When Bi$_{8}$Se$_{9}$ [R$\bar{3}$m, no. 166] is calculated with r2SCAN+rVV10, the mean atomic volume is 29.8 Å3/atom. We ran r2SCAN on CuO$_{3}$Y [R$\bar{3}$c, no. 167] and found that its mean atomic volume is 10.6 Å3/atom. We ran r2SCAN on CdKSb [P4/nmm, no. 129] and found that its mean atomic volume is 32.2 Å3/atom. When β-N$_{3}$Na is calculated with HSE06, the mean atomic volume is 14.9 Å3/atom. When Ba$_{2}$CoF$_{6}$ [I4/mmm, no. 139] is calculated with r2SCAN+U, the mean atomic volume is 15.1 Å3/atom. When Pb2MgF6 [P-3m1] is calculated with HSE06, the mean atomic volume is 13.3 Å3/atom. We ran PBE on CrSi$_{2}$ [I4/mmm, no. 139] and found that its mean atomic volume is 11.9 Å3/atom. In experiments on CrSi2 (P6422), the volume is 12.02 Å³/atom (diffraction). We ran r2SCAN on F$_{7}$Li$_{2}$Ta [R3m, no. 160] and found that its mean atomic volume is 16.1 Å3/atom. We ran r2SCAN on Li2Mg3CuAs3 [P3m1] and found that its mean atomic volume is 18.9 Å3/atom. When Cl$_{3}$LiNi [R3c, no. 161] is calculated with r2SCAN, the mean atomic volume is 18.2 Å3/atom. When N$_{5}$NbSr$_{5}$ [Pbcm, no. 57] is calculated with HSE06, the mean atomic volume is 19.5 Å3/atom. When it is measured, the volume is 19.22 Å³/atom (diffraction). We ran r2SCAN+rVV10 on Cl$_{4}$S$_{2}$Se$_{8}$ [P1, no. 1] and found that its mean atomic volume is 27.6 Å3/atom. We ran r2SCAN on IrMoO$_{4}$ [P2$_{1}$, no. 4] and found that its mean atomic volume is 10.9 Å3/atom. When GaMo$_{2}$O$_{8}$Tl [P$\bar{3}$m1, no. 164] is calculated with r2SCAN, the mean atomic volume is 17.0 Å3/atom. When ordered Ga$_{2}$Se$_{0.5}$S$_{2.5}$ [P1, no. 1] is calculated with r2SCAN+rVV10, the mean atomic volume is 21.9 Å3/atom. We ran r2SCAN on Li$_{3}$MnN$_{4}$Sr$_{2}$ [C2/c, no. 15] and found that its mean atomic volume is 12.3 Å3/atom. When LaRh3Si2 [P6/mmm] is calculated with r2SCAN, the mean atomic volume is 16.6 Å3/atom. We ran r2SCAN+U on WIBr2 [Cc] and found that its mean atomic volume is 32.5 Å3/atom. When B$_{6}$CaCoMn [Imm2, no. 44] is calculated with r2SCAN, the mean atomic volume is 8.9 Å3/atom. When PrCoO3 [P63mc] is calculated with PBE, the mean atomic volume is 11.9 Å3/atom. In experiments on PrCoO3 (Pm-3m), the volume is 10.80 Å³/atom (diffraction). When CH$_{3}$SCl$_{3}$ [P$\bar{1}$, no. 2] is calculated with r2SCAN+D4, the mean atomic volume is 16.8 Å3/atom. We ran r2SCAN on CoGePa [C2/m, no. 12] and found that its mean atomic volume is 18.2 Å3/atom. When AlLi$_{3}$N$_{2}$ [I$\bar{4}$2d, no. 122] is calculated with PBE, the mean atomic volume is 9.0 Å3/atom. When AlLi3N2 (Ia-3) is measured, the volume is 8.87 Å³/atom (diffraction). When CoHO$_{2}$ [Pmn2$_{1}$, no. 31] (non-spin-polarized) is calculated with r2SCAN, the mean atomic volume is 6.8 Å3/atom. When CoHO2 (P63/mmc) is measured, the volume is 7.77 Å³/atom (diffraction).